{"formula": "Al5InSb6", "sg": "P31m", "case": "(10-10) surface, 6.5 Å film", "xc": "DFT-LDA", "ionization potential (IP) [eV]": 5.2}
{"formula": "GaIn₂Sb₃(11-20)", "sg": "P3m1, trigonal", "case": "thickness t = 4.5 Å", "xc": "DFT (PBE)", "ionization potential (IP) [eV]": 4.7}
{"formula": "gallium antimonide (GaSb)", "case": "(110) facet, thickness t = 4.3 Å", "xc": "WC", "ionization potential (IP) [eV]": 4.8, "experimental value": "ionisation energy 4.91 eV ((110) face)"}
{"formula": "ordered Sb₂Se₀.₅S₂.₅", "sg": "Cm, monoclinic", "case": "sheet, 2L", "xc": "r2SCAN+D4", "remark": "doubtful", "ionization potential (IP) [eV]": 5.3}
{"formula": "sodium selenide (Na₂Se)", "case": "(110) film, ~10 Å thick", "xc": "HSE06@PBE", "ionization potential (IP) [eV]": 5.3}
{"formula": "Si₂Ge₂H", "case": "sheet, F substitution at the outermost H sites", "xc": "r2SCAN meta-GGA", "ionization potential (IP) [eV]": 7.4}
{"formula": "gamma-copper(I) iodide(110)", "case": "thickness t = 10.5 Å", "xc": "optB88-vdW", "ionization potential (IP) [eV]": 4.9, "experimental value": "CuI (F-43m): ionisation energy 5.2 eV"}
{"formula": "2H-SiC", "sg": "P63mc", "case": "(11-20) surface, 7.7 Å film, hydrogen-capped", "xc": "r2SCAN meta-GGA", "ionization potential (IP) [eV]": 5.3}
{"formula": "gallium oxide (Ga₂O₃)", "case": "(100) film, ~12 Å thick", "xc": "HSE06+D3(BJ)", "ionization potential (IP) [eV]": 8.3}
{"formula": "MgCaF₄(010)", "sg": "Cmmm, orthorhombic", "case": "thickness t = 10.7 Å", "xc": "LAK", "ionization potential (IP) [eV]": 8.5}
{"formula": "w-boron nitride(11-20)", "sg": "P6₃mc, hexagonal", "case": "thickness t = 3.8 Å", "xc": "HSE06@PBE", "ionization potential (IP) [eV]": 7.0}
{"formula": "Sn₂GeSe₆", "sg": "C2/m, monoclinic", "case": "sheet, 1 ML", "xc": "HSE06+D3(BJ)", "ionization potential (IP) [eV]": 6.3}
{"formula": "LiBGeO₄(100)", "sg": "I-4, tetragonal", "case": "thickness t = 4.5 Å", "xc": "HSE06 hybrid DFT", "ionization potential (IP) [eV]": 8.5}
{"formula": "Al₂NP(11-20)", "sg": "R3m, rhombohedral", "case": "thickness t = 3.4 Å", "xc": "HSE06 hybrid DFT", "ionization potential (IP) [eV]": 6.5}
{"formula": "monoclinic hafnium oxide(010)", "sg": "P2₁/c, monoclinic", "case": "thickness t = 7.8 Å", "xc": "DFT-LDA", "ionization potential (IP) [eV]": 3.8}
{"formula": "perovskite sodium magnesium fluoride(001)", "sg": "Pnma, orthorhombic", "case": "thickness t = 10.7 Å", "xc": "rev-vdW-DF2", "ionization potential (IP) [eV]": 8.2}